DFT results

formula & space group & system & theory & remark & result & measured \\
\hline
monoclinic Ru₂PtNi intermetallic & C2/m & - & PBE & - & electronic DOS in a window of about ±0.2 eV centered on the Fermi energy 1.517 states/eV per atom; Fermi velocity averaged over the Fermi surface 2.917 10⁵ m/s & - \\
rhombohedral Bi₂MnAlO₆ (bismuth manganese aluminum oxide) & R3 & - & PBEsol & - & crystallographic density D_x 8.545 g/cm³; average nearest-neighbor distance ⟨d_NN⟩ 2.003 angstrom; unit-cell edge length a 5.456 angstrom; length of lattice vector c 13.48 angstrom; mean bond length at the Al site for 6-fold coordination 1.930 angstrom; mean bond length at the Mn site for 6-fold coordination 2.008 angstrom & - \\
HfZr2CN2 & P-3m1 & Si substituting for C, 1 in 4 & MACE-MPA-0 (machine-learned potential) & - & substitution energy E_sub 3.4 eV & - \\
vacancy-ordered double perovskite Rb2SnCl6 & Fm-3m & (111) surface, 5.8 Å film & PBE0@PBE & - & theoretical E_g 5.1 eV & bulk Rb2SnCl6 (Fm-3m): optical gap = 4.42 eV (powder, diffuse reflectance) \\
m-zirconia (001) & - & 10.4-Å-thick slab & PBE & - & ionization energy 7.0 eV & - \\
NbSi2 & - & (0001) film, about 9 Å thick, with Ta for the outermost Nb & WC & - & electronic DOS in a window of about ±0.2 eV centered on the Fermi energy 0.767 states/eV per atom & - \\
FeB & - & (001) film, about 8 Å thick, with Mn for the outermost Fe & PBE & - & electronic DOS in a window of about ±0.2 eV centered on the Fermi energy 0.560 states/eV per atom; spin polarization near the Fermi level -30.36 %; maximum atom-resolved spin moment 3.013 μB & - \\
orthorhombic HfZr₂TiO₈ (hafnium zirconium titanium oxide) & C222 & - & r2SCAN & - & unit-cell edge length a 5.574 angstrom; cell parameter along the b axis 10.42 angstrom; length of lattice vector c 5.580 angstrom & - \\
rhombohedral antimony & - & neutral single vacancy, 32-site supercell, all Δμ = 0 relative to the elemental phases & PBE+D4 & doubtful: it includes the strain energy of another functional's geometry & defect formation energy 1.9 eV & Sb (rhombohedral, R-3m): vacancy formation energy = 1.4 eV \\
monoclinic PbSnSi₃CGe₄ (010) & Cm & 5.8-Å-thick slab & PW91 & - & theoretical E_g 0.0 eV & - \\
2H-gallium phosphide (10-10) & - & 6.7-Å-thick slab & PBE+D3(BJ) & - & ionization energy 5.3 eV & GaP (F-43m): ionisation energy = 5.86 eV \\
monoclinic GaAl₅As₂Sb₄ & C2 & neutral missing Sb atom (next to 3 Al and 1 Ga), 36-atom simulation cell & r2SCAN0 & - & maximum atom-resolved spin moment 0.115 μB & - \\
B8 magnesium telluride (10-10) & - & 14.5-Å-thick slab & LDA & - & theoretical minimum direct energy gap 1.208 eV & bulk MgTe (F-43m): band gap = 3.6 eV \\
cubic cesium tellurium chloride (Cs₂TeCl₆) & Fm-3m & (111) face, 17.4-Å-thick slab & LDA & - & average nearest-neighbor distance ⟨d_NN⟩ 2.757 angstrom; film thickness (nucleus to nucleus) 14.54 angstrom; min. internuclear distance 2.532 angstrom & - \\
CoAl3 & P4/mmm & neutral Co vacancy, 32-atom cell & PBE & - & electronic DOS in a window of about ±0.4 eV centered on the Fermi energy 0.493 states/eV per atom & - \\
monoclinic Ga₃InPSb₃ & Pm & - & MACE-MPA-0 (machine-learned potential) & - & speed of sound (longitudinal, polycrystalline) 3.960 km/s; polycrystalline shear wave velocity 2.157 km/s; θ_D from elastic constants 233.1 K & - \\
monoclinic Sn₂GeSi₅C₄ & Pm & - & r2SCAN & - & enthalpy of formation 0.7 eV/atom & - \\
CuGaS2 & Pmn21 & - & PBE & - & enthalpy of formation -0.5 eV/atom & - \\
cubic zinc sulfide & - & - & PBE & - & maximum zone-centre phonon frequency ω_max of the modelled cell 309.4 cm⁻¹ & - \\
tetragonal AgLi₃Cl₃Br (100) & I4mm & 5.2-Å-thick slab & MACE-MPA-0+D3(BJ) (machine-learned potential) & - & γ_surf 0.3 J/m2 & - \\
orthorhombic PtSn₄ intermetallic & Ccce & (110) face, 8.3-Å-thick slab & LDA & - & electronic DOS in a window of about ±0.2 eV centered on the Fermi energy 0.455 states/eV per atom & - \\
zinc blende cadmium telluride & F-43m & neutral missing Te atom, 32-site supercell, μ_Te at the Te-rich limit & r2SCAN & doubtful & defect formation energy 2.8 eV & - \\
orthorhombic ordered NiGe₀.₅Si₀.₅ (010) & Pmc2₁ & 17.2-Å-thick slab & PBE & - & average nearest-neighbor distance ⟨d_NN⟩ 2.308 angstrom; film thickness (nucleus to nucleus) 15.71 angstrom; min. internuclear distance 2.229 angstrom & - \\
rhombohedral K₂SeBr₃Cl₃ & R-3m & - & r2SCAN+D3(BJ) & doubtful & reciprocal of the direction-averaged inverse hole effective mass 1.426 m0 & - \\
SrPd2BiP & I4mm & (110) surface, 6.6 Å film & r2SCAN+rVV10 & - & workfunction 3.6 eV & - \\
tetragonal PaIr₃ intermetallic & P4/mmm & neutral Pa-on-Ir antisite (site 2 of 2), in-plane strain: +2.4% biaxial, plane: (001), cell size: 32 atoms, μ_Ir at the Ir-rich limit & PBEsol & doubtful & defect formation energy 4.6 eV & - \\
orthorhombic Tl₃Zn intermetallic & Imm2 & - & PBEsol & - & cell volume per atom 26 Å³/atom & - \\
quartz (silica) & P3₂21 & (0001) face, 5.5-Å-thick slab & PBE+D3 & - & ionization energy 8.2 eV & SiO2 (amorphous): ionisation energy = 9.4 eV \\
Ti2NbN3 & I4/mmm & - & PET-OMAD-S (machine-learned potential) & - & cell volume per atom 10 Å³/atom & - \\
BaCu2PAs & I4mm & Sb substituting for As, 1 in 5 & SevenNet-l3i5 (machine-learned potential) & - & substitution energy E_sub 0.3 eV & - \\
rhombohedral Al₂NP (11-20) & R3m & 7.0-Å-thick slab & PBE & - & conduction band minimum below the vacuum level 3.9 eV & - \\
orthorhombic ordered Sn₀.₅Ge₀.₅O₂ & Cmmm & Cr dopant on a Ge site, on 1 of 4 sublattice sites & HSEsol & - & theoretical HOMO-LUMO energy gap ΔE_HL 1.875 eV; cell spin magnetic moment 2 μB; maximum atom-resolved spin moment 2.089 μB & - \\